Calculated properties

layered Li2MnO3 (space group C2/m); r2SCANh; r2SCANh band gap: 3.86 eV; difference between the direct and fundamental band gaps (r2SCANh): 0.06 eV [measured: optical gap = 2.03 eV (roughly, at an unstated temperature, from the optical absorption edge)]
Tl5Hf2F13 (space group P2/m); PBE; calculated minimum vertical gap between the valence and conduction bands: 4.24 eV
Ru4 Si1 Ti2 W1 (space group P4/mmm); r2SCAN; calculated density: 10.61 g/cm³; energy above the convex hull of competing phases: 122 meV/atom; cohesive energy: 6.48 eV/atom; density of states at the Fermi energy: 0.62 per eV per atom
C5H2N3Cl (space group Pmm2); r2SCAN+D4; calculated density: 0.79 g/cm³
Ta5Ni2Ge3 (space group P4/mbm); r2SCAN; volume: 15.4 Å^3/atom
C2 Hf1 W1 (space group P63/mmc); PBE; energy above the convex hull of competing phases: 10 meV/atom
P2 Pd1 Rb2 (space group Cmcm); PBE; calculated minimum vertical gap between the valence and conduction bands: 1.18 eV
Ta8W2Al5 (space group Cmmm); PBE; heat of formation: -0.21 eV/atom
Ga3Te4I2Br9 (space group P1); r2SCAN+rVV10; magnetic moment per atom: 0.00 μB per atom
molybdenum disilicide (MoSi2) (space group F222); PBE; volume: 13.6 Å^3/atom [measured: MoSi2 (I4/mmm): volume = 13.42 Å³/atom (diffraction)]
Co1 Fe1 Ir2 (space group P4/mmm); r2SCAN+rVV10; heat of formation: -0.05 eV/atom
O6 Rb4 Sr1 (space group P-6); r2SCAN; calculated density: 3.73 g/cm³; energy above the convex hull of competing phases: 151 meV/atom; cohesive energy: 3.24 eV/atom
Ag2 Li2 Se4 Si1 (space group Ccce); r2SCAN; calculated density: 4.01 g/cm³; energy above the convex hull of competing phases: 33 meV/atom; cohesive energy: 3.31 eV/atom
Ag1 Cl6 Cs2 Mn1 (space group Fm-3m); r2SCAN+rVV10; volume: 26.1 Å^3/atom
Ba3 O11 Tc2 Ti2 (space group P2/m); r2SCAN+U; volume: 12.6 Å^3/atom
Mn4 P2 Zr1 (space group P4/nmm); r2SCAN; calculated density: 5.99 g/cm³; energy above the convex hull of competing phases: 80 meV/atom; cohesive energy: 4.27 eV/atom; density of states at the Fermi energy: 0.43 per eV per atom